Calculated properties

## Cs2RbP2 (space group C2/c)
r²SCAN+rVV10 results
magnetic moment per atom: 0.20 μB per atom

## NaLiReF6 (sodium lithium rhenium fluoride) (space group P-31c, #163)
r2SCAN meta-GGA results
magnetic moment per atom: 0.33 μB per atom

## CaLaCo (space group P-3m1)
r2SCAN meta-GGA results
magnetic moment per atom: 0.00 μB per atom

## CrSb(PO4)2 (space group P2_1/m, #11)
r²SCAN+U results
magnetic moment per atom: 0.00 μB per atom

## LiGdCu2F8 (lithium gadolinium copper fluoride) (space group I422, #97)
r²SCAN+U results
magnetic moment per atom: 0.42 μB per atom

## CoPtZnGa (space group F-43m)
r2SCAN meta-GGA results
magnetic moment per atom: 0.00 μB per atom

## La4CuSe3 (lanthanum copper selenide) (space group P2/c, #13)
r²SCAN+rVV10 results
magnetic moment per atom: 0.04 μB per atom

## LiPu2S3 (space group Immm)
r2SCAN meta-GGA results
magnetic moment per atom: 1.83 μB per atom

## LaRhIrSb2 (lanthanum rhodium iridium antimonide) (space group P4/nmm, #129)
r2SCAN meta-GGA results
magnetic moment per atom: 0.00 μB per atom

## MnNi9Si2 (manganese nickel silicide) (space group P4/mmm, #123)
r2SCAN meta-GGA results
magnetic moment per atom: 0.56 μB per atom

## KNaNpCl6 (potassium sodium neptunium chloride) (space group P-31c, #163)
r²SCAN+rVV10 results
magnetic moment per atom: 0.33 μB per atom

## Gd5Si4 (gadolinium silicide) (space group Pnma, #62)
r2SCAN meta-GGA results
magnetic moment per atom: 4.22 μB per atom
observed: saturation moment per atom 4.02 μB (maximum observed, may be below full saturation)

## Cs3Li2PuCl9 (cesium lithium plutonium chloride) (space group P-3m1, #164)
r²SCAN+rVV10 results
magnetic moment per atom: 0.27 μB per atom

## YbCd3O4 (ytterbium cadmium oxide) (space group Cmmm, #65)
r2SCAN meta-GGA results
magnetic moment per atom: 0.05 μB per atom

## Na3RuBr7 (sodium ruthenium bromide) (space group Cm, #8)
r²SCAN+rVV10 results
magnetic moment per atom: 0.00 μB per atom

## Cu4MgGa2Al2O4(AsO4)4 (space group P1, #1)
r²SCAN+U results
magnetic moment per atom: 0.06 μB per atom

## Co2FeAl (space group P4/mmm)
r2SCAN meta-GGA results
magnetic moment per atom: 1.29 μB per atom
observed: Co2FeAl (Fm-3m): saturation moment per atom 1.35 μB (polycrystal, 4.2 K, SQUID magnetometry)

## KBr2Cl6 (space group C2/c)
r²SCAN+rVV10 results
magnetic moment per atom: 0.11 μB per atom

## Ni5Pt4 (space group C2/m)
r2SCAN meta-GGA results
magnetic moment per atom: 0.65 μB per atom

## NaCaTiCl6 (sodium calcium titanium chloride) (space group C2/c, #15)
r²SCAN+U+rVV10 results
magnetic moment per atom: 0.11 μB per atom

## K3AcPu2O9 (potassium actinium plutonium oxide) (space group C2, #5)
r²SCAN+U results
magnetic moment per atom: 0.00 μB per atom

## K3Ni(CO3)(PO4) (space group Pmmn)
r²SCAN+U results
magnetic moment per atom: 0.00 μB per atom

## Cr-Fe-Co-Al compound CrFeCoAl (space group F-43m, #216)
r2SCAN meta-GGA results
magnetic moment per atom: 0.50 μB per atom
observed: CrFeCoAl (alloy, Pm-3m): saturation moment per atom 0.5175 μB (saturation magnetization at 5 K)

## CaMnNb2N4 (calcium manganese niobium nitride) (space group Cmcm, #63)
r2SCAN meta-GGA results
magnetic moment per atom: 0.00 μB per atom

## La4SnSbN (space group Cmcm, #63)
r²SCAN+rVV10 results
magnetic moment per atom: 0.19 μB per atom

## Ni-Rh-Ir compound NiRhIr6 (space group P4/mmm, #123)
r2SCAN meta-GGA results
magnetic moment per atom: 0.00 μB per atom

## RbPtPaTe3 (rubidium platinum protactinium telluride) (space group Cmcm, #63)
r²SCAN+rVV10 results
magnetic moment per atom: 0.00 μB per atom

## AgAu2F8 (silver gold fluoride) (space group P-1, #2)
r²SCAN+rVV10 results
magnetic moment per atom: 0.00 μB per atom

## Mn-Ni-Cu compound MnNi6Cu5 (space group P2/m, #10)
r2SCAN meta-GGA results
magnetic moment per atom: 0.53 μB per atom

## RbNaAlF6 (rubidium sodium aluminum fluoride) (space group P312, #149)
r2SCAN meta-GGA results
magnetic moment per atom: 0.11 μB per atom

## Fe13Ge3 (iron germanide) (space group Pm-3m, #221)
r2SCAN meta-GGA results
magnetic moment per atom: 2.09 μB per atom

## Nb-W-Mn compound NbWMn4 (space group P-3m1, #164)
r2SCAN meta-GGA results
magnetic moment per atom: 0.00 μB per atom